Q: What does DFT (r2SCAN) give for RhPtAg [P2/m] (1 + 1 superlattice)?
A: The formation energy per atom is 0.1 eV/atom.

Q: What does DFT (LDA) give for SrCaAg2P2 [P-3m1]?
A: The formation energy per atom is -0.9 eV/atom.

Experiment gives PdSe2 (layered pentagonal, Pbca) a band gap of 0.5 eV (optical transmission and reflection).
Q: What does HSE06+D3(BJ) give for 1T-palladium diselenide [P-3m1]?
A: The theoretical band gap is 0.0 eV.

Task: estimate the rev-vdW-DF2 result for a freestanding sheet of gallium selenide (GaSe).
Answer: formation energy per atom -0.5 eV/atom

Task: estimate the SG4 result for ScZrP<sub>2</sub> (scandium zirconium phosphide) [R-3m].
Answer: formation energy per atom -1.5 eV/atom

Task: estimate the revTPSS result for Ir2SnGe [P-6m2] (1 + 1 superlattice).
Answer: D(E) averaged from about 0.4 eV below to about 0.4 eV above E<sub>F</sub> 0.355 states/eV per atom

Q: What does hybrid DFT (HSE06) give for Co<sub>2</sub>LiGe (cobalt lithium germanide) [Fm-3m]?
A: The theoretical band gap is 0.0 eV.

As measured, CeCuSi (P63/mmc) has a saturation moment per atom of 0.4 μB (powder, 4.2 K, magnetization to 35 T extrapolated to zero field).
Q: What does TASK give for CeCuSi (cerium copper silicide) [P6<sub>3</sub>/mmc]?
A: The net magnetic moment μ is 0.3 μB/atom.

Q: What does DFT (LDA) give for CoNiCuSn [Amm2] (1 + 1 superlattice)?
A: The D(E) averaged from about 0.4 eV below to about 0.4 eV above E<sub>F</sub> is 0.905 states/eV per atom and the maximum spin magnetic moment on a single atom is 0.000 μ_B.

Q: What does hybrid DFT (HSE06) give for CsRb<sub>3</sub>Pt<sub>2</sub>Bi<sub>2</sub>Sb<sub>2</sub> [Amm2] (superlattice, 1/1 stacking)?
A: The volume is 38 A^3/atom.

Task: estimate the MGGAC result for B2AsP [P-4m2] (1 + 1 superlattice) (remark: doubtful).
Answer: electron effective mass m* 0.30 mₑ

In the lab, MgGeO3 (phase not stated) shows a formation enthalpy of -1208.3 kJ/mol (298 K).
Task: estimate the SevenNet-0 (machine-learned potential) result for post-perovskite magnesium metagermanate.
Answer: formation energy per atom -2.0 eV/atom

Q: What does DFT-PBEsol give for ScTiAu2 [P2/m] (2 + 2 superlattice)?
A: The volume is 18 A^3/atom.

Q: What does HSE12s give for TbYCuInC [Pmmm] (superlattice, 3/3 stacking)?
A: The D(E) averaged from about 0.4 eV below to about 0.4 eV above E<sub>F</sub> is 0.521 states/eV per atom, the electron spin polarization in an energy window around E<sub>F</sub> is 0.11 % and the maximum spin magnetic moment on a single atom is 6.043 μ_B.

When YTaO4 (M' monoclinic, P2/c) is measured, the formation enthalpy is -2067 kJ/mol (powder, 298 K, oxide melt solution calorimetry with literature oxide enthalpies).
Q: What does DFT-PBEsol give for T-yttrium tantalate [I4<sub>1</sub>/a]?
A: The formation energy per atom is -3.4 eV/atom.

In experiments on HgS (α (cinnabar), P3121), the bulk modulus is 19.4 GPa (298 K).
Task: estimate the DFT-PBEsol result for β-mercury sulfide.
Answer: bulk modulus K 60 GPa

Q: What does PET-OMat-S (machine-learned potential) give for Heusler TaCo<sub>2</sub>Al?
A: The Hill shear modulus is 94.83 GPa, the VRH Young's modulus is 245.2 GPa, the elastic tensor component C<sub>11</sub> is 292.4 GPa, the elastic tensor component C<sub>12</sub> is 149.5 GPa, the elastic tensor component C<sub>44</sub> is 114.6 GPa and the Poisson's ratio (Voigt–Reuss–Hill average) is 0.293.

Q: What does hybrid DFT (HSE06) give for CrTi<sub>2</sub>HfC<sub>2</sub>N<sub>2</sub> [Cm] (superlattice, 2/2 stacking)?
A: The theoretical band gap is 0.0 eV.

Q: What does HSEsol give for a freestanding sheet of cobalt(II) selenide (CoSe) (bilayer, one layer rotated by 180°, Se directly above Co)?
A: The D(E) averaged from about 0.2 eV below to about 0.2 eV above E<sub>F</sub> is 0.508 states/eV per atom.

As measured, TiIr3 (Pm-3m) has a = 3.858 Å (AuCu3 type).
Q: What does DFT (r2SCAN) give for L12 TiIr<sub>3</sub>?
A: The lattice parameter a is 3.857 Å, the crystal density is 18.07 g/cm3, the nearest-neighbor distance averaged over all atoms is 2.728 Å and the average distance from Ti to its 12 nearest neighbors is 2.728 Å.

Q: What does DFT-PBEsol give for Pt<sub>2</sub>Ag intermetallic [P-3m1]?
A: The formation energy per atom is 0.0 eV/atom.

Q: What does r2SCAN+rVV10 give for BaSrMg<sub>2</sub>Si<sub>2</sub> (barium strontium magnesium silicide) [P4mm]?
A: The R(589 nm) is 51.13 %, the 589 nm refractive index is 4.788, the optical extinction coefficient at a wavelength of 589 nm is 2.386, the 193 nm refractive index is 0.765 and the optical extinction coefficient at a wavelength of 193 nm is 1.706.

Task: estimate the DFT-PBEsol result for Zr2SnPt [C2/m] (2 + 2 superlattice).
Answer: bulk modulus K 127 GPa

As measured, Pt3Ag (Pm-3m) has a = 3.9 Å (AuCu3 I type (L1_2)).
Task: estimate the DFT (r2SCAN) result for L1₂-ordered Pt<sub>3</sub>Ag.
Answer: lattice parameter a 3.971 Å, crystal density 18.38 g/cm3, nearest-neighbor distance averaged over all atoms 2.808 Å and average distance from Ag to its 12 nearest neighbors 2.808 Å

Q: What does DFT (LDA) give for Mg<sub>2</sub>SiAl<sub>2</sub> [P2/m] (remark: doubtful: it includes the strain energy of another functional's geometry)?
A: The formation energy per atom is 0.1 eV/atom.

Task: estimate the DFT (r2SCAN) result for Hf<sub>8</sub>VMo intermetallic [P2/m] (superlattice, 1/1 stacking).
Answer: net magnetic moment μ 0.2 μB/atom

Task: estimate the r2SCAN+D3(BJ) result for Y2AlSn2 [Immm].
Answer: D(E) averaged from about 0.4 eV below to about 0.4 eV above E<sub>F</sub> 0.488 states/eV per atom

Experimentally, VNi2 (Immm) has a volume of 11.57 Å³/atom (diffraction).
Task: estimate the PET-OMat-S (machine-learned potential) result for MoPt2-type VNi<sub>2</sub>.
Answer: volume 11 A^3/atom

Q: What does vdW-DF-cx give for BaSrMg<sub>4</sub>Cu<sub>2</sub>In<sub>2</sub> [P4mm] (superlattice, 1/1 stacking)?
A: The D(E) averaged from about 0.4 eV below to about 0.4 eV above E<sub>F</sub> is 0.643 states/eV per atom.

Q: What does DFT (r2SCAN) give for Ti<sub>3</sub>Ag<sub>3</sub>Pt<sub>2</sub> intermetallic [R-3m] (superlattice, 2/2 stacking)?
A: The formation energy per atom is -0.3 eV/atom.

Task: estimate the LDA+SOC result for Zr<sub>4</sub>CN<sub>2</sub> [I-4m2] (remark: doubtful: it includes the strain energy of another functional's geometry).
Answer: formation energy per atom -1.5 eV/atom

Task: estimate the PBEsol+D3 result for Mg3ZnS4 [P-43m].
Answer: onset energy of strong light absorption (abs. coeff. 10/μm) 3.953 eV, R(589 nm) 16.41 %, 589 nm refractive index 2.362, optical extinction coefficient at a wavelength of 589 nm 0.000, 193 nm refractive index 2.314 and optical extinction coefficient at a wavelength of 193 nm 1.922